First-principles data

## PbB$_2$Se$_2$S$_2$ (C2)
SCAN results
remark: doubtful
hole conductivity effective mass (directional harmonic mean): 0.562 m0

## LaZrBi (P4/nmm)
PBEsol results
atomic volume: 28.4 Å³/atom

## YSc$_3$Ag$_6$ (Amm2)
PBEsol results
atomic volume: 19.4 Å³/atom

## SrGa4O7 (C2/c), +1.5% uniaxial strain along [010], other dimensions held
CHGNet 0.3.0 (machine-learned potential) results
strain energy E$_s$: 1.207 meV per atom
uniaxial stress (tension positive): 1.806 GPa

## Cd4Hg2S4TeSe (P1), +3% biaxial strain in the (001) plane
MACE-MPA-0 (machine-learned potential) results
remark: without LO-TO splitting
highest-frequency Γ mode without LO–TO splitting: 242 cm^-1

## MgCdTe2 (P-4m2), +2.4% biaxial strain in the (001) plane, other dimensions held
HSE06 results
theoretical minimum direct band gap: 2.097 eV
strain energy E$_s$: 9.155 meV per atom
average in-plane stress (tensile positive): 1.810 GPa

## Si3GeC4 (P-43m)
RPA@r²SCAN results
ΔE$_{mix}$ vs. F-43m SiC and F-43m GeC: 2.696 meV per atom

## HgYAuGa (F-43m), on the lattice of MgYAuGa
r2SCAN results
remark: doubtful
mean Fermi velocity ⟨v$_F$⟩: 9.349 10⁵ m/s

## KSi (P3m1)
HSE06+D3(BJ) results
theoretical band gap E$_g$: 0.00 eV

## PtCu3 (Cmmm)
LDA results
DOS near E$_F$ (about ±0.2 eV): 0.330 states/eV per atom
mean Fermi velocity ⟨v$_F$⟩: 7.011 10⁵ m/s

## Ta2NbB4 (Immm), on the lattice of Ta2VB4
HISS results
DOS near E$_F$ (about ±0.2 eV): 0.207 states/eV per atom

## PtSe$_2$I$_6$ (P-1), on the lattice of PtSe2Br6
HSE06+D3(BJ) results
theoretical band gap E$_g$: 1.43 eV

## Be2SSe (P-4m2), at 3 GPa
PBEsol results
softest optical mode frequency at q = 0 (negative if unstable): 178.6 cm^-1

## Lu$_3$NbN$_4$ (Cmmm)
SevenNet-0 (machine-learned potential) results
heat of formation: -1.70 eV atom⁻¹

## CaSc$_2$Cu$_3$ (P4/mmm)
r2SCAN results
heat of formation: -0.19 eV atom⁻¹

## Mg$_2$Zn$_2$HfSnO$_8$ (C2/m)
r²SCAN+rVV10 results
CBM effective mass: 0.32 m0

## ordered ZrTiGe$_{0.5}$Si$_{0.5}$ (P4mm), +2% biaxial strain in the (001) plane, other dimensions held
PBEsol results
remark: without LO-TO splitting
highest-frequency Γ mode without LO–TO splitting: 332 cm^-1

## CaB$_2$HfO$_6$ (R-3c)
PBEsol results
atomic volume: 11.3 Å³/atom

## AgTlGeF$_6$ (P312)
PBEsol results
remark: without LO-TO splitting
highest-frequency Γ mode without LO–TO splitting: 567 cm^-1

## CaRuGa$_2$ (P4/mmm)
PBEsol results
electrical resistivity at 300 K: 33.1 μΩ-cm

## NiSiP (F-43m)
r2SCAN results
DOS near E$_F$ (about ±0.2 eV): 0.507 states/eV per atom
mean Fermi velocity ⟨v$_F$⟩: 5.890 10⁵ m/s

## OsHCl6 (C2/m), at 2 GPa
r²SCAN+rVV10 results
largest single-site spin moment (m$_{max}$): 1.598 μB

## rutile SnO2 (P42/mnm)
PET-OMAD-S+D3(BJ) (machine-learned potential) results
atomic volume: 12.0 Å³/atom
measured: volume = 11.91 Å³/atom (diffraction)

## MnIr$_2$ (Cmmm)
PBEsol results
compression modulus: 199 GPa

## Sc$_5$Co$_4$Ni (P4/mmm), +1.6% uniaxial strain along [100]
PBEsol results
DOS near E$_F$ (about ±0.2 eV): 0.544 states/eV per atom
spin polarisation near the Fermi level: 20.29 %
largest single-site spin moment (m$_{max}$): 0.405 μB
strain energy E$_s$: 1.176 meV per atom
uniaxial stress (tension positive): 1.942 GPa

## Sr4TiSnO8 (C2/m)
PBEsol results
theoretical minimum direct band gap: 3.347 eV

## AlTe (R3m)
DD-r²SCANH results
theoretical band gap E$_g$: 1.70 eV

## ordered In$_{0.8}$Ga$_{0.2}$P$_{0.6}$As$_{0.4}$ (Imm2)
PET-OMat-S (machine-learned potential) results
Debye temperature Θ$_D$ from the average sound velocity: 280.2 K

## AlB$_3$N$_3$Sb (R3m)
AM05 results
heat of formation: -0.23 eV atom⁻¹

## CsK$_2$Cu$_3$As$_2$ (R-3m), at 2 GPa
r2SCAN results
atomic volume: 24.4 Å³/atom

## LiZr3 (P63/mmc)
PET-OMAD-S (machine-learned potential) results
compression modulus: 72 GPa

## Sn$_2$TiS$_3$Se$_3$ (P3m1)
rVV10 results
G$_{VRH}$: 18.71 GPa
Young's modulus E in the Hill approximation: 47.92 GPa
elastic stiffness c11: 108.1 GPa
elastic stiffness c12: 31.90 GPa
elastic stiffness c13: 16.08 GPa